Simulation summary

According to rSCAN, Ir₂PtCoSi₄ (iridium platinum cobalt silicide) [#6] has a calculated electronic band gap of 0.00 eV. At the PET-OMat-S (machine-learned potential) level, ordered Cd₀.₅Zn₀.₅Te [#160] shows a mean atomic volume of 32.9 Å³/atom. According to PBEsol, TaSiC₂ [#160] has a mean density of states in a window of roughly ±0.2 eV centred on EF of 0.385 states/eV per atom and an avg. Fermi velocity vF of 3.719 10⁵ m/s. At the revTPSS level, the Zr-Rh compound ZrRh [#221] shows a mean density of states in a window of roughly ±0.2 eV centred on EF of 0.931 states/eV per atom and an avg. Fermi velocity vF of 5.617 10⁵ m/s. At the PBEsol level, dimagnesium plumbide [#225] (in the Mg₂Sn lattice) shows a longitudinal sound velocity vl (polycrystalline) of 3.798 km s⁻¹, a polycrystalline transverse sound velocity of 2.126 km s⁻¹ and an elastic-constant Debye temperature TD of 239.4 K. When unstrained Mg2Pb (Fm-3m) is measured, the Debye temperature is 274 K. According to r²SCAN+D4, Cd3Zn5S8 [P3m1] (+3% uniaxial strain along [1-100]) has a calculated electronic band gap of 1.69 eV. At the PBE level, cubic caesium lead fluoride shows a mean atomic volume of 24.0 Å³/atom. In the lab, CsPbF3 (Pm-3m) shows a volume of 22.12 Å³/atom (diffraction). According to PBE, Li2TaAsO6 [P4/m] has a D_calc of 5.747 g/cm3, a ⟨dNN⟩ of 1.974 Å, a cell length a of 5.224 Å, a c lattice constant of 3.872 Å and a mean distance d_avg of the 6 nearest atoms from the As site of 1.874 Å. At the PBE level, Ga₇P₄Sb₃ [#8] (ordered Cm structure with 52% unlike-atom pairs) (remark: doubtful: the gap is so narrow that the bands may be crossed or inverted) shows a calculated electronic band gap of 0.11 eV. According to MACE-MPA-0 (machine-learned potential), In₂AlAs₃ (indium aluminum arsenide) [#6] (under uniaxial strain of +1.2% in the [100] direction) has a mean atomic volume of 27.5 Å³/atom. At the r²SCAN+D3(BJ) level, Mo2VReS8 [Pmm2] (+1.2% biaxial strain in the (010) plane) shows a mean atomic volume of 17.7 Å³/atom. At the PBE level, cadmium metastannate [#12] ((001) in-plane biaxial strain of -2%) shows a mean atomic volume of 13.7 Å³/atom. According to PBEsol, Ti4Co7Ge6 [Im-3m] has a mean atomic volume of 12.8 Å³/atom. At the LDA level, HFeS₂ [#58] shows a magnetic moment of 0.14 μB per atom. According to LDA, wurtzite AlSb [P63mc] (+1.5% biaxial strain in the (0001) plane) has a cell length a of 4.386 Å, a c lattice constant of 7.065 Å, a D_calc of 4.197 g/cm3, a ⟨dNN⟩ of 2.666 Å, a shortest center-to-vertex distance in the Sb coordination polyhedron of 2.666 Å and a maximum distance from Sb to its first-shell neighbors of 2.676 Å. In experiments on unstrained AlSb (F-43m), the density is 4.26 g/cm³ (300 K). According to CHGNet 0.3.0 (machine-learned potential), beta-LiAg [#221] has an elastic constant C11 of 35.00 GPa, an elastic constant C12 of 38.95 GPa and an elastic constant C44 of 24.73 GPa. According to PBE+U, V₂CrO₃F₃ [#4] has a ΔEf of -2.76 eV/atom. At the SCAN level, Zr3TiO6Se2 [Pm] (at 12 GPa) shows a direction-averaged hole mass mh (harmonic mean) of 0.566 m_e. At the LDA level, the Y-Sc-Hg compound Y₃ScHg₄ [#229] shows a mean atomic volume of 23.0 Å³/atom. According to PET-OMat-S (machine-learned potential), Fe3Co2 [Fmmm] has a frequency of the lowest Γ-point optical mode (negative values denote imaginary frequencies) of 40.14 cm-1. At the RPBE level, the Ag-Ga compound AgGa [#65] (in the AgAl lattice) shows a mean density of states in a window of roughly ±0.2 eV centred on EF of 0.267 states/eV per atom and an avg. Fermi velocity vF of 11.66 10⁵ m/s. At the MACE-MPA-0 (machine-learned potential) level, the Ag-Cu-Al compound Ag₃CuAl₈ [#21] shows a ΔEf of 0.01 eV/atom. At the PBEsol level, ordered ZnS₀.₅Se₀.₅ [#115] shows a K0 of 71 GPa. At the PBE+U level, Ba₃Rh₂MnO₉ (barium rhodium manganese oxide) [#194] shows a largest local magnetic moment (spin contribution) of 4.290 Bohr magnetons. At the vdW-DF-cx level, Nb₂WCN₂ [#44] (remark: doubtful: it includes the strain energy of another functional's geometry) shows a relative energy E_rel (reference: Amm2 ordering) of 5.811 meV/atom. According to rev-vdW-DF2, Cu₃Fe₃SSe₅ [#156] ((0001) in-plane biaxial strain of +2%) has a mean density of states in a window of roughly ±0.4 eV centred on EF of 0.746 states/eV per atom, a spin polarization near EF of -25.40 %, a largest local magnetic moment (spin contribution) of 3.105 Bohr magnetons, a strain-induced change in total energy of 6.196 meV/atom and an avg. in-plane stress (+ = tension) of 2.656 GPa. According to rSCAN, Al6PAs5 [Pm] (remark: doubtful: it includes the strain energy of another functional's geometry) has a ΔEf of -0.66 eV/atom. According to PBEsol, a 2D sheet of VReS₄ (vanadium rhenium sulfide) (in-plane strain: -2%, biaxial) has a VBM depth below vacuum of 5.70 eV. At the PET-OMat-S (machine-learned potential) level, BNbC₂ [#186] (remark: without LO-TO splitting) shows an ω_max(Γ) of 808 cm-1. According to PET-MAD-S 1.6 (machine-learned potential), Ga₄Al₂As₅Sb [#6] has a K0 of 61 GPa. At the PBE level, GeZnO₂ [#65] (remark: doubtful) shows an εs of 35.0. According to PBE, Ag6STeI2 [C2] has a cell length a of 7.143 Å, a lattice parameter b of 7.372 Å, a c lattice constant of 10.21 Å, a D_calc of 6.553 g/cm3, a ⟨dNN⟩ of 2.688 Å and a cell angle beta (conventional cell) of 91.42 degrees.